[HSE06@PBE] cubic LaAlO3 (Pm-3m), -2% uniaxial strain along [001]: calculated Eg^dir = 5.143 eV; vs lab value: unstrained LaAlO3 (R-3c): band gap = 5.6 eV (single crystal, optical measurement)
[AM05] RuCu₄ (R3̄m, #166), keeping the NiCu₄ lattice: near-Fermi-level density of states (DOS, window half-width ≈ 0.2 eV) = 0.631 states/eV per atom
[PET-OMAD-S (machine-learned potential)] GeTiCSn (Pmm2), -0.5% biaxial strain in the (001) plane: E_strained − E_unstrained = 0.161 meV per atom, average in-plane normal stress (+ tensile, − compressive) = -0.257 GPa
[SevenNet-l3i5 (machine-learned potential)] Sn₄SSe₃ (Imma, #74): average volume per atom = 27.1 A^3/atom
[PBEsol] PdNiCo₂Sn₄ (P3̄m1, #164): near-Fermi-level density of states (DOS, window half-width ≈ 0.2 eV) = 0.600 states/eV per atom
[PBEsol] CuPt-type InGaAs₂, -1.5% (0001) biaxial strain, out-of-plane dimension fixed (remark: without LO-TO splitting): ω_max(Γ) = 259 cm^-1
[revPBE] full-Heusler VFe₂Al: average volume per atom = 11.9 A^3/atom
[MACE-MPA-0 (machine-learned potential)] Fe₃PtCo₄ (P4/mmm, #123): bulk modulus K = 202 GPa
[PET-OMat-S (machine-learned potential)] MnFe₃PdNi₃ (P4mm, #99): bulk modulus K = 178 GPa
[LDA] Al (Fm-3m): near-Fermi-level density of states (DOS, window half-width ≈ 0.2 eV) = 0.378 states/eV per atom, mean Fermi speed = 14.81 10⁵ m/s, GH = 35.43 GPa, Hill Young's modulus EH = 93.25 GPa, Poisson's ratio (Hill) = 0.316, longitudinal sound velocity vl (polycrystalline) = 6.816 km/s; vs lab value: shear modulus = 25.5 GPa (polycrystal, 293 K), Young's modulus = 70.6 GPa (99.5% purity), Poisson's ratio = 0.33 (fcc), longitudinal speed of sound = 6.42 km/s (approximate)
[r²SCAN] LuRh3B (Pm-3m): near-Fermi-level density of states (DOS, window half-width ≈ 0.2 eV) = 0.651 states/eV per atom
[PBEsol] YScIr₄ (F4̄3m, #216): heat of formation = -0.76 eV atom⁻¹
[PBEsol] Ca₂SiO₄ (P2₁/c, #14), -3% uniaxial strain parallel to [100]: average electron effective mass = 0.47 m_e
[PET-OMat-S (machine-learned potential)] Ta₃B₂Si (P3̄m1, #164), +2.4% uniaxial strain parallel to [0001]: average volume per atom = 13.9 A^3/atom
[r²SCAN+rVV10] MoVS₄ (P6̄m2, #187), (0001) plane strained biaxially by +3%: net magnetization = 0.17 μ_B/atom
[vdW-DF] MgZn5O6 (P3m1), -0.8% biaxial strain in the (10-10) plane: calculated E_gap = 1.38 eV
[SevenNet-0 (machine-learned potential)] Ir₃Ni₃Cd₈ (C2/m, #12), (010) plane strained biaxially by +1.6%: E_strained − E_unstrained = 2.804 meV per atom, average in-plane normal stress (+ tensile, − compressive) = 1.529 GPa
[SCAN] MgCd₂Se₃ (Imm2, #44): average electron effective mass = 0.14 m_e
[HSEsol] Mn₃O₄ (I4₁/amd, #141) (remark: not the ground state): net magnetization = 1.86 μ_B/atom; vs lab value: saturation moment per atom = 0.264 μB (body-centred tetragonal)
[PBE+rVV10L] Ba2InNbO6 (P4/mmm), at 3 GPa: calculated Eg^dir = 1.434 eV
[rev-vdW-DF2] InNaO (P4/mmm): near-Fermi-level density of states (DOS, window half-width ≈ 0.2 eV) = 0.236 states/eV per atom, mean Fermi speed = 5.810 10⁵ m/s
[PBEsol] Sr₂HfRuO₆ (I4/m, #87), (100) plane strained biaxially by -2%: cell length c = 7.879 Å, volumetric mass density = 7.381 g/cc, average nearest-neighbor distance = 2.085 Å, shortest bond length from Hf to its first coordination sphere = 2.004 Å, largest Hf–ligand distance in the first coordination shell = 2.043 Å, (100) out-of-plane strain = 1.801 %
[PBE] niccolite (NiAs), -2.4% (0001) biaxial strain, out-of-plane dimension fixed: near-Fermi-level density of states (DOS, window half-width ≈ 0.2 eV) = 0.524 states/eV per atom, E_strained − E_unstrained = 17.17 meV per atom, average in-plane normal stress (+ tensile, − compressive) = -8.419 GPa
[PBEsol] Sr₂TiSnO₆ (I4/m, #87), -0.8% uniaxial strain parallel to [100]: calculated Eg^dir = 3.127 eV